First-principles data

Task: estimate the PET-MAD-S 1.6 (machine-learned potential) result for Rb₂Zn₃GeAs₄ (C222, #21) (biaxially strained by +1% in the (001) plane).
Answer: V/N 25 A^3/atom

Task: estimate the PBE result for In₇P₃Sb₄ (Imm2, #44) (uniaxial [100] strain of +1%).
Answer: V/N 32 A^3/atom

Task: estimate the GW (G0W0 from PBE) result for Mg₂TiGeO₆ (R3, #146).
Answer: calculated direct gap E_g,dir 5.351 eV

Task: estimate the HSE06@PBE result for AlBNP (P6̄m2, #187) (ε_biax = +1.5% in the (0001) plane, all other strains zero).
Answer: calculated band-gap energy 1.3 eV

Q: What does r²SCAN give for HfZrN₂O (Cm, #8) (biaxially strained by +1.5% in the (010) plane)?
A: The V/N is 12 A^3/atom.

Task: estimate the GFN1-xTB (tight binding) result for NiCu7 (C2/m).
Answer: V/N 14 A^3/atom

Task: estimate the PBEsol result for HfZrTi₂O₈ (P2, #3) (remark: doubtful).
Answer: electron effective mass m* 3.42 m_e

Task: estimate the r²SCAN result for Al₆PAs₃Sb₂ (P3m1, #156).
Answer: N(E) within ~0.4 eV of E_F 0.279 states/eV per atom

Q: What does SevenNet-0 (machine-learned potential) give for SnSiO4 (P21)?
A: The formation enthalpy is -2.1 eV atom⁻¹.

Task: estimate the PBE+D3(BJ) result for Bi₂Te₃ (R3̄m, #166) (ε_biax = +1.6% in the (0001) plane, all other strains zero).
Answer: average distance from each atom to its closest neighbor 3.125 Å, distance from tellurium to the closest atom in its first coordination shell 3.089 Å and maximum distance from Te to its first-shell neighbors 3.268 Å

Q: What does PBEsol give for an isolated sheet of NbOBrI (isotropic in-plane strain of +0.75%)?
A: The ionisation energy is 5.5 eV.

When ZrSe2 (P-3m1) is measured, the band gap is 1.12 eV (single crystal, optical absorption).
Task: estimate the PBE0@PBE result for ZrSe₂ (P2₁/c, #14).
Answer: calculated band-gap energy 1.7 eV

When unstrained TiPO4 (Cmcm) is measured, the volume is 11.09 Å³/atom (diffraction).
Task: estimate the PET-OMAD-S (machine-learned potential) result for TiPO₄ (Cmcm, #63) (biaxially strained by +0.5% in the (010) plane).
Answer: V/N 11 A^3/atom

Task: estimate the PBE+D3 result for ZnSiN₂ (R3̄m, #166).
Answer: hole eff. mass (directional harmonic avg.) 0.673 m_e, G_H 122.2 GPa, E_VRH 313.5 GPa, C11 532.8 GPa and C12 127.5 GPa

Task: estimate the PBE+D3(BJ) result for InGaSeTe (Cm, #8) (biaxially strained by +0.75% in the (100) plane).
Answer: unit-cell parameter a 16.69 Å, unit-cell edge length b 4.087 Å, unit cell dimension c 7.015 Å, ρ_calc 5.464 g cm⁻³, average distance from each atom to its closest neighbor 2.624 Å and distance from selenium to the closest atom in its first coordination shell 2.526 Å

Q: What does HSEsol give for Sr₂HfSnO₆ (P4/mmm, #123)?
A: The calculated band-gap energy is 5.6 eV.